Calculated properties

Compound	Symmetry	measured	Method	me* [m_e]
AgAlS₂ (silver aluminum sulfide)	P3m1	-	r2SCAN+rVV10	0.35
tetragonal lead titanate	P4mm	-	r2SCAN	1.04
Rb₂Sn₂O₃	C2/c	-	r2SCAN+rVV10	0.36
YZnPO	R-3m	-	r2SCAN	0.87
LiZn₂GaO₄	Pc	-	r2SCAN	0.32
Cd₃SnSe₅	C222	-	r2SCAN+rVV10	0.15
Cs₂MnVI₆	Fm-3m	-	r2SCAN+U	0.27
Li₅Al₃Si₂P₂	P-4m2	-	r2SCAN	0.37
thortveitite-type scandium pyrogermanate	-	-	r2SCAN	2.59
Hf₂Se₃S₃	Pm	-	r2SCAN+D4	0.29
CuCrO₂ (cuprous chromite)	P6₃/mmc	-	r2SCAN+U	0.93
alpha-tin monosulfide	-	electron mass = 0.45 m_e (orthorhombic, density-of-states)	r2SCAN+rVV10	0.26
BeWN₂	R3m	-	r2SCAN	0.91
CaB3C4N	P-6m2	-	r2SCAN	0.59
KLaCdO₃	R3m	-	r2SCAN	0.46
MgZnTe2	I-42d	-	r2SCAN+rVV10	0.17
defect chalcopyrite mercury thiogallate	-	-	r2SCAN	0.22
SbPO₄ (antimony phosphate)	P2₁/m	-	r2SCAN	2.46
RbIn₄Br₅	P4/mmm	-	r2SCAN, without spin-orbit coupling	0.33
RbAgTe	Pmma	-	r2SCAN	0.45
antifluorite rubidium oxide	-	-	r2SCAN	0.37
AlGeSe	P2/m	-	r2SCAN	0.45
WS₄	C2	-	r2SCAN+D4	0.45
ThHfN₂Te	I4mm	-	r2SCAN	1.47
Rb₃AgSn₄	Pmmn	-	r2SCAN+rVV10	0.46
K₂ZnSbCl	P6₃/mmc	-	r2SCAN	0.09
LiSr₂SbO	P4/mmm	-	r2SCAN	0.19
antiferrodistortive strontium titanate	-	electron mass = 1.5 m_e (single crystal, quantum oscillations)	r2SCAN	0.71
AlPS₄ (aluminum thiophosphate)	P-42c	-	r2SCAN	1.12
NaGe₂N₃	Cmc2₁	-	r2SCAN	0.29
CaPbBr₄	P2₁2₁2	-	r2SCAN	1.34
Hg₂MoO₄ (mercurous molybdate)	P2/c	-	r2SCAN+D4	0.77